First-principles data

TaRuGe (#187) by GGA-PBEsol → density of states within about 0.4 eV of the Fermi level 0.520 states/eV per atom
Fe2Hf3Si4 (C2/m), neutral Fe-on-Si antisite (next to 1 Fe and 2 Si), 36-atom cell by MVS (remark: doubtful: the cells may be in different spin or electronic states, so their differences needn't come from the stated change) → density of states within about 0.4 eV of the Fermi level 0.541 states/eV per atom, net spin moment of the cell 12.54 μB
MgCd3Zn2Te6 (Cm) by GGA-PBEsol → hole mass (harmonic mean over directions) 0.230 m_e
Sn2Ge3SeTe4 (#44), (100) facet, film 4.2 angstroms in thickness by HSE → computed smallest direct gap 0.804 eV
K2CuP (#63), Ag at the Cu position (Ag_Cu), 1-in-8 replacement by WC (remark: doubtful: it includes the strain energy of another functional's geometry) → substitution energy -0.14 eV
BSi2P (#122) by r²SCAN → volume 15.2 Å³ per atom
Al2SiTe (#122), (110) facet, film 14.7 angstroms in thickness by HISS → computed smallest direct gap 1.500 eV
Bi3PS3 (#11), neutral P vacancy (V_P), supercell size: 28 atoms, reference: pure elements by HSE (remark: doubtful: it includes the strain energy of another functional's geometry) → defect formation energy 1.36 eV
Ni3Ag3Sn2 (#25), neutral Ni vacancy (V_Ni) (site 1 of 2), supercell size: 32 atoms by r²SCAN → density of states within about 0.4 eV of the Fermi level 0.571 states/eV per atom
tetragonal HfO2 by SevenNet-l3i5 (machine-learned potential) → shear modulus (Hill average) 49.13 GPa, Young's modulus (Hill average) 134.7 GPa, elastic constant C11 355.0 GPa, elastic constant C12 228.6 GPa, elastic constant C13 53.39 GPa, elastic constant C33 264.3 GPa [measured: HfO2 (P21/c): shear modulus 109.2 GPa (powder, sonic resonance at room temperature); HfO2 (monoclinic, P21/c): Young's modulus 240 GPa (298 K)]
YbPd2Si, slab model of the (010) surface, thickness ≈ 10 Å, Au substituted for the outermost Pd by GGA-PBEsol → computed band gap 0.00 eV
Ta2Rh (#140), (101) facet, film 11.9 angstroms in thickness by GGA-PBEsol → work function 4.52 eV
ZrNbNiP (#11) by PET-OMat-S (machine-learned potential) → energy of formation -0.86 eV per atom
LaIrAl (#189) by r²SCAN → lattice constant a 7.111 Å, lattice constant c 4.300 Å
GeO2 (#33), (010) facet, film 7.2 angstroms in thickness by r²SCAN+rVV10 → electron affinity 5.25 eV
ZrAg2 (I4/mmm), (100) surface, 8.8 Å film by r²SCAN → density of states within about 0.2 eV of the Fermi level 0.631 states/eV per atom
HfFe4Pd (F-43m) by HSE → density of states within about 0.4 eV of the Fermi level 0.504 states/eV per atom, spin polarisation near the Fermi level -32.99 %, largest spin moment on one atom 2.951 μB
Nb3B2 (#127), Mg at the Nb position (Mg_Nb) (12-fold site), 1-in-18 replacement by HSE → substitution energy 1.72 eV
Hf8Mo3WPb4 (I4/mmm) by r²SCAN → volume 20.3 Å³ per atom
CrMn2Ni (#225), (110) facet, film 4.0 angstroms in thickness by MEAM (force field) → surface energy 1.53 J/m²
Mg4Se2IBr3 (#8) by rVV10 (remark: doubtful) → mean electron mass 0.40 electron masses
stannite-type Cu2MnGeSe4, neutral Li in an interstitial position (Li_i), supercell size: 32 atoms by HISS → net spin moment of the cell 19.48 μB, largest spin moment on one atom 4.543 μB
TiTaZnC (#160) by GGA-PBEsol → volume 13.7 Å³ per atom
Au2GeBi2 (#2), (001) facet, film 9.0 angstroms in thickness by GGA-PBEsol → mean distance to the nearest neighbour 2.623 Å, distance between the film's outermost nuclei 7.071 Å, shortest distance between two atoms 2.473 Å